Benchmark for Ba2Si (Pnma)

Formation energy. Calculations give -0.35 eV/atom with PET-OMAD-S (machine-learned potential), -0.372 eV/atom with DFT (PBEsol), -0.338 eV/atom with DFT (PBE), -0.472 eV/atom with r2SCAN+rVV10, -0.383 eV/atom with hybrid DFT (HSE06) and -0.449 eV/atom with DFT (r2SCAN). Measurements give -107 kJ/mol, or -0.371 eV/atom (formation enthalpy, powder, Knudsen effusion vapour pressures).